{"compound": "CV2", "space_group": "P-3m1", "system": "Sn substitutional on vanadium, 5.56% Sn doping", "method": "PBEsol", "remark": "doubtful: the average over energy may be far from the value at the Fermi level itself, and can even change the other way", "density of electronic states g(E) within roughly 0.4 eV on either side of the Fermi level [states/eV per atom]": 0.592}
{"compound": "Sn2Ge5", "space_group": "P-1", "system": "Sb substitutional on Ge (site 2 of 5), 1 out of 20", "method": "PBEsol", "density of electronic states g(E) within roughly 0.4 eV on either side of the Fermi level [states/eV per atom]": 0.180}
{"compound": "Ru4WTi5 (1 0 1) surface", "space_group": "P4/mmm", "system": "9.0 Å thick film", "method": "mBEEF", "theoretical energy gap [eV]": 0.00}
{"compound": "CsCl-type MnV", "experiment": "volume = 12.19 Å³/atom (diffraction)", "method": "PET-OMat-S (machine-learned potential)", "mean atomic volume [Å³/atom]": 11.9}
{"compound": "monoclinic VNa3F6", "system": "Mg substitutional on vanadium, 1 out of 4", "method": "r2SCAN", "length of lattice vector a [Å]": 5.453, "unit-cell parameter b [Å]": 5.711, "c-axis length [Å]": 9.558, "mean distance between the dopant and its 6 nearest neighbours [Å]": 1.979, "atomic volume change ΔΩ/Ω_0 [%]": -0.256}
{"compound": "TaScO4", "space_group": "P2_1", "method": "PBEsol", "G_Hill [GPa]": 99.59, "Hill-averaged Young's modulus [GPa]": 256.6, "Poisson's ratio (Hill)": 0.288, "v_L (polycrystal) [km/s]": 6.712, "transverse wave speed c_T in a polycrystalline solid [km/s]": 3.663}
{"compound": "Al8LaCa3", "space_group": "R3m", "system": "neutral vacant Al site (site 4 of 4), 48-atom host supercell", "method": "HSE06", "density of electronic states g(E) within roughly 0.4 eV on either side of the Fermi level [states/eV per atom]": 0.425}
{"compound": "Zn4Ni2Y (1 0 1) surface", "space_group": "I4/mmm", "system": "11.7 Å thick film", "method": "PBEsol", "surface formation energy [J/m^2]": 1.71}
{"compound": "NiTi2", "space_group": "I4/mcm", "system": "neutral N interstitial, 24-atom host supercell, Ni-rich regime", "method": "r2SCAN", "remark": "doubtful: a label or description may not fit the structure that was computed", "formation enthalpy [eV]": -2.53}
{"compound": "NbSmNaKO5", "space_group": "P4/nmm", "method": "r2SCAN", "maximum local spin moment [μ_B]": 5.006}
{"compound": "ordered HfS1.5Se0.5", "space_group": "Pm", "system": "ultrathin sheet, 1 monolayer", "method": "r2SCAN+rVV10", "electron affinity (EA) [eV]": 5.03}
{"compound": "ZnAg2Ca3", "space_group": "Cmmm", "method": "PET-OMat-S (machine-learned potential)", "remark": "without LO-TO splitting", "ω_max(Γ) [1/cm]": 167}
{"compound": "Nb2Gd2PO7", "space_group": "P1", "system": "distant pair", "method": "PBEsol", "total magnetic moment per cell [μ_B]": 28, "maximum local spin moment [μ_B]": 6.870, "defect–defect interaction energy (negative if attractive) [eV]": -1.900}
{"compound": "Ni3Cu2Pt2Rh", "space_group": "C2/m", "method": "HISS", "density of electronic states g(E) within roughly 0.4 eV on either side of the Fermi level [states/eV per atom]": 0.591}
{"compound": "NbTi2", "system": "(001) surface slab, thickness ≈ 13 Å", "method": "PBEsol", "workfunction [eV]": 3.42}
{"compound": "Cu3Mg3Ca (0001) surface", "space_group": "P6_3/m", "system": "10.6 Å thick film", "method": "HSE06", "theoretical energy gap [eV]": 0.00}